| crystal | space group | functional | volume per atom [Å^3/atom] | observed |
|---|---|---|---|---|
| ordered Cd0.5Zn0.5S | R3m | PET-OMat-S (machine-learned potential) | 23 | - |
| Al8P6SbAs | R3m | GFN1-xTB (tight binding) | 22 | - |
| MoSe2 | Cm | GFN1-xTB (tight binding) | 20 | - |
| ZnIn2Se4 | Aem2 | PBEsol | 26 | ZnIn2Se4 (I-4): volume = 26.60 Å³/atom (diffraction) |